Zr2GeP3 (P-4m2) by PET-MAD-S 1.6 (machine-learned potential) → volume 17.4 Å³/atom
BaMg$_{2}$LaNi (P4/mmm, tetragonal) by BEEF-vdW → volume 29.9 Å³/atom
Xe (P63/mmc), at 4 GPa by PET-OMAD-S+D3(BJ) (machine-learned potential) → volume 38.2 Å³/atom
La3Y2LuO9 (P3m1), -0.75% biaxial strain in the (10-10) plane by r2SCAN → volume 14.8 Å³/atom
Sc$_{2}$InAlN$_{4}$ (Cm, monoclinic) by PBEsol → volume 10.9 Å³/atom
TiMoCN (P4/mmm, tetragonal) by PBEsol → volume 9.8 Å³/atom
Cu$_{2}$ZrTe$_{3}$ (Imm2, orthorhombic), at p = 2 GPa by PBEsol → volume 26.8 Å³/atom
HgZn$_{6}$Se$_{7}$ (R3m, rhombohedral) by r2SCAN → volume 23.6 Å³/atom
Cu$_{2}$CdSiTe$_{4}$ (Fmm2, orthorhombic) by r2SCAN → volume 28.0 Å³/atom
C2H3N (P21/c), at 3 GPa by LDA → volume 7.6 Å³/atom; vs measured: C2H3N (P21/c) at ambient pressure: volume 9.72 Å³/atom (293 K, diffraction)
C$_{3}$S$_{8}$ (P$\bar{1}$, triclinic), at p = 6 GPa by rVV10 → volume 16.8 Å³/atom; vs measured: C3S8 (P-1) at ambient pressure: volume 20.98 Å³/atom (diffraction)
SnPt$_{2}$SSe$_{5}$ (P3m1, trigonal), under biaxial strain of +2% in the (0001) plane by rev-vdW-DF2 → volume 22.1 Å³/atom
SiO$_{2}$ (P6$_{2}$22, hexagonal), uniaxial strain ∥ [0001]: -0.8% by optB88-vdW → volume 13.8 Å³/atom; vs measured: unstrained SiO2 (P6222): volume 13.23 Å³/atom (diffraction)
C$_{8}$H$_{18}$N$_{4}$O$_{6}$ (P2$_{1}$/c, monoclinic), at p = 1 GPa by r2SCAN+rVV10 → volume 7.6 Å³/atom; vs measured: C8H18N4O6 (P21/c) at ambient pressure: volume 8.67 Å³/atom (100 K, diffraction)
TaAs (I41md) by optPBE-vdW → volume 17.9 Å³/atom
AuCd2AlTe4 (I-42m) by MACE-MPA-0+D3(BJ) (machine-learned potential) → volume 32.3 Å³/atom